Calculated properties

At the DFT-PBEsol level, GeSi5N8 (Pm) (+2% uniaxial strain along [010]) shows a computed smallest direct gap of 3.748 eV.
According to DFT-PBE, NbIr3 (Pm-3m) has a formation energy of -0.61 eV/atom.
At the revPBE level, Sc3InN4 (Cmmm) (+2% uniaxial strain along [001], other dimensions held) shows a computed smallest direct gap of 0.783 eV.
At the r2SCAN+rVV10 level, Cu2HN (R3m) (remark: doubtful: it includes the strain energy of another functional's geometry) shows a formation energy of 0.51 eV/atom.
According to PET-MAD-S 1.6 (machine-learned potential), GaAl3B2N6 (P3m1) has a volume of 9.1 Å³/atom.
At the DFT (LDA) level, Mg2SiGeO6 (Cm) (+1.12% shear strain between [010] and [100]) shows a computed band gap of 3.22 eV.
According to PET-OMat-S (machine-learned potential), Sc3AlN4 (P-6m2) has a volume of 12.8 Å³/atom.
According to SevenNet-l3i5+D3(BJ) (machine-learned potential), HgCd3S2Se2 (P3m1) (+3% biaxial strain in the (0001) plane) has a lowest optical phonon at the zone centre (negative if imaginary) of 24.05 cm⁻¹.
According to DFT-PBEsol, SrAg4PSb (R3m) (-3% biaxial strain in the (0001) plane, other dimensions held) has a mean distance to the nearest neighbour of 2.691 Å, a shortest distance from Sr to its first shell of neighbours of 3.090 Å and a longest distance from Sr to its first shell of neighbours of 3.815 Å.
According to DFT-PBE, delta-niobium nitride has a density of states within about 0.2 eV of the Fermi level of 0.456 states/eV per atom, a mean Fermi velocity of 8.639 10⁵ m/s and an energy relative to the WC type structure of 174.3 meV/atom.
According to HSE06@PBE, In2GeHfO7 (Cm) (+1.5% biaxial strain in the (001) plane) has a computed smallest direct gap of 4.048 eV.
According to DFT-PBE, ZrNbCN (P4/mmm) (-0.5% biaxial strain in the (001) plane) has a volume of 11.7 Å³/atom.
According to MACE-MPA-0 (machine-learned potential), RuFeTe4 (P2/m) (+1% uniaxial strain along [010]) has an energy relative to the unstrained cell of 1.062 meV/atom and a uniaxial stress, positive in tension of 1.525 GPa.
According to DFT-PBEsol, Zn4SSeTe2 (P-42m) (remark: without LO-TO splitting) has a highest zone-center phonon of 269 cm-1.
According to DFT-PBE, lutetium tantalate (LuTaO4) (P2/c) has a lattice constant a of 5.006 Å, a lattice constant b of 5.755 Å, a lattice constant c of 5.248 Å, a density of 9.239 g/cm³, a mean distance to the nearest neighbour of 1.983 Å and a β of the conventional cell of 93.29 °. In the lab, it shows a = 5.237, b = 5.424, c = 5.058 Å (M'-type fergusonite, P2/a, ceramic, P2/a setting, powder XRD, on the paper's own axes). In the lab, LuTaO4 (phase not stated) shows a density of 9.75 g/cm³.
According to DFT-HSE06, silicon ditelluride (SiTe2) (P-3m1) has a computed band gap of 0.00 eV.
According to HSE06@PBE, Cd2HgTe3 (Imm2) has a computed smallest direct gap of 0.713 eV.
According to AM05, InGaO3 (R3c) (-3% biaxial strain in the (0001) plane) has an energy relative to the unstrained cell of 25.26 meV/atom and a mean in-plane stress, positive in tension of -12.32 GPa.
According to DFT (LDA), BaMg2P2 (P-3m1) has a computed smallest direct gap of 1.674 eV.
At the MS2 level, a free-standing 2D crystal of platinum ditelluride (PtTe2) shows an electron affinity of 4.07 eV.
According to DFT-PBEsol, La4O3S3 (P2/m) (at 3 GPa) has an electron effective mass of 0.81 m_e.
According to DFT (LDA), GaAlSb2 (Cm) (+2.4% biaxial strain in the (001) plane, other dimensions held) (remark: doubtful) has an energy relative to the unstrained cell of 12.38 meV/atom.
At the mBJ level, SnGe2O6 (C222) shows a computed band gap of 4.90 eV.
At the DFT-PBE level, NbWMoSi6 (Imm2) (at 8 GPa) shows a volume of 13.5 Å³/atom.